Computed values

crystal; symmetry; case; functional; magnetization M [Bohr magnetons per atom]; expt.
Be1 Co2 O3; Imm2; -; AM05; 0.00; -
Heusler MnNi2Ge; Fm-3m; -; r2SCAN; 1.06; -
Co1 Fe1 Ni1; Imm2; uniaxial strain ε = -1% along [010]; PBEsol; 1.59; unstrained Fe0.333Co0.333Ni0.333 (alloy, Fm-3m): saturation moment per atom 1.702 μB (5 K, SQUID magnetometry)
Cu1 In2 O6 Sn1; P-6m2; (0001) plane strained biaxially by -1%; r2SCAN; 0.13; -
Lu3 Ni1 O6; Cmc2_1; -; PBE+U; 0.30; -
B3 Co4; C2/c; -; PBE; 0.18; -
As1 Br1 V1; P3m1; uniaxial strain ε = +2% along [1-100]; PBE+D3(BJ); 0.28; -
hcp Co; P63/mmc; -; PBEsol; 1.59; saturation moment per atom 1.7 μB (hcp)